Q: What does r2SCAN meta-GGA give for C36 MgNi2 in P63/mmc (remark: the magnetic order is undecided)?
A: The highest magnetic moment on any atom is 0.37 Bohr magnetons, the net magnetization is 0.17 T, the absolute DOS spin polarization at EF is 42 % and the E(lowest non-FM order) − E(FM) is 0.0 meV per magnetic atom.

Q: What does r2SCAN meta-GGA give for Al₃V₂ in P4/m?
A: The magnetization M is 0.00 μ_B/atom.

Task: estimate the r²SCAN, from the optical spectrum result for Sr2NiIr2 in Immm.
Answer: Drude plasma frequency 5.21 eV

Task: estimate the a calculation of effective masses (r²SCAN on HSE06's structure, without spin-orbit coupling) result for ordered ZnSe₀.₂₅S₀.₇₅ in R3m.
Answer: splitting between the spin-up and spin-down conduction band minima 0.00 eV, splitting between the lowest and next conduction bands at the conduction band minimum 1.14 eV, smallest energy separation to the next band among states near the valence band maximum 0.00 eV, minimum eigenvalue of the hole effective-mass tensor 0.62 mₑ, hole effective mass in the heaviest direction 32.11 mₑ and splitting between the spin-up and spin-down valence band maxima 0.00 eV

Task: estimate the r²SCAN+rVV10 result for AgIn2AsTe2 in Cc (temperature: 300).
Answer: lattice thermal conductivity along [001] at room temperature obtained by solving the BTE with r2SCAN force constants 2.10 W/(m K)

Q: What does r²SCAN+U, with HSE06's ε∞ give for Mn₃Ag₄O₈ in R32?
A: The highest zone-centre phonon wavenumber with the longitudinal-optical (LO) correction is 656 cm^-1.

Task: estimate the r2SCAN meta-GGA result for the (101) surface plane of Al₂ZnLi₃ in I4₁/amd.
Answer: E_vac − EF 3.49 eV

Task: estimate the r²SCAN+rVV10 result for SnCdAg₂Se₃S in Pc (temperature: 300).
Answer: lattice contribution to the thermal conductivity at room temperature, maximized over direction (Boltzmann equation, r2SCAN functional) 0.43 W/(m K), isotropic average of the lattice thermal conductivity tensor at room temperature without isotopic disorder (phonon Boltzmann equation, r2SCAN meta-GGA) 0.36 W/(m K), r2SCAN BTE 4ph share of heat-carrying phonon scattering at room temperature 36.2 %, mean free path above which phonons carry half of the heat at room temperature (Boltzmann transport, r²SCAN) 6.0 nm, r2SCAN-BTE κl ∥ a at room temperature 0.33 W/(m K) and lattice thermal cond. κ_latt ∥ b (T = 300 K, r2SCAN, Boltzmann eq.) 0.31 W/(m K)

Q: What does r²SCAN+rVV10 give for BiSn3Te4 in R-3m?
A: The net transport spin polarization along the majority-spin direction is 0.00 %, the Fermi velocity (RMS average) is 7.06 10⁵ m/s, the smallest principal value of the plasma frequency tensor is 3.34 eV, the resistivity–mean free path product is 18.2 10⁻¹⁶ Ω m², the resistivity × electron MFP, best axis is 15.1 10⁻¹⁶ Ω m² and the product of bulk resistivity and mean free path along the least favourable axis is 31.2 10⁻¹⁶ Ω m².

Task: estimate the r²SCAN, with independent particles result for W₃Ta₄Ti in R3m.
Answer: imaginary refractive index k of the film at 365 nm 2.64 and thin-film refractive index (n) at λ = 365 nm 3.06

Task: estimate the r²SCAN+rVV10, with independent particles result for InZr₂Sc in I4/mmm.
Answer: imaginary refractive index k of the film at 248 nm 2.06 and thin-film refractive index (n) at λ = 248 nm 1.62

Q: What does r²SCAN+U give for melilite-type MnSr₂Ge₂O₇?
A: The bulk elastic modulus is 80 GPa.

Task: estimate the r2SCAN meta-GGA result for Ga₂Cu₂SeS₃ in C2.
Answer: r2SCAN-BTE κl ∥ a at room temperature 9.60 W/(m K), lattice thermal cond. κ_latt ∥ b (T = 300 K, r2SCAN, Boltzmann eq.) 8.29 W/(m K), lattice thermal conductivity along [001] at room temperature obtained by solving the BTE with r2SCAN force constants 9.76 W/(m K), mean free path above which phonons carry half of the heat at room temperature (Boltzmann transport, r²SCAN) 193.1 nm, isotropic average of the lattice thermal conductivity tensor at room temperature without isotopic disorder (phonon Boltzmann equation, r2SCAN meta-GGA) 9.38 W/(m K) and r2SCAN BTE 4ph share of heat-carrying phonon scattering at room temperature 11.9 %

Q: What does r2SCAN meta-GGA give for VMg₂O₃ in P3̄m1 (remark: without LO-TO splitting)?
A: The ω_max(Γ) is 654 cm^-1.

Task: estimate the r²SCAN+rVV10 result for SnN₂ in Pa3̄.
Answer: V/N 10.9 Å³ per atom

Q: What does r2SCAN meta-GGA give for Cu2ZnGeTeS3 in Cm (remark: without LO-TO splitting)?
A: The ω_max(Γ) is 351 cm^-1.

Task: estimate the r2SCAN meta-GGA result for ordered Mg₀.₈Cd₀.₂Se in R3m.
Answer: magnetization M 0.00 μ_B/atom

Task: estimate the r²SCAN+U result for CrPdSbO₆ in P4₂nm.
Answer: crystal density 6.47 g/cm3 and energy above the lowest-energy combination of other phases 7 meV/atom

Q: What does r2SCAN meta-GGA give for TaHf₄N₄ in I4/m?
A: The formation energy is -1.63 eV atom⁻¹.

Task: estimate the r2SCAN meta-GGA result for CsCd4As3 in P4/mmm.
Answer: elastic shear modulus 16 GPa and Young's modulus 41 GPa

Q: What does r2SCAN meta-GGA give for the (103) surface plane of NiUAs₂ in P4/nmm?
A: The E_vac − EF is 4.03 eV.

Task: estimate the r2SCAN meta-GGA result for the (112) surface plane of Ga₇Cu₂Ir in P4/mnc.
Answer: E_vac − EF 4.35 eV

Task: estimate the r²SCAN+rVV10 result for Sm₄O₄Se₃ in Amm2.
Answer: V/N 18.9 Å³ per atom
Measurements on Sm4O4Se3 (Amm2) find a volume of 19.02 Å³/atom (293 K, diffraction).

Task: estimate the r²SCAN+rVV10 result for Nb₄BaK₃O₁₂ in Im3̄m.
Answer: elastic shear modulus 123 GPa and Young's modulus 306 GPa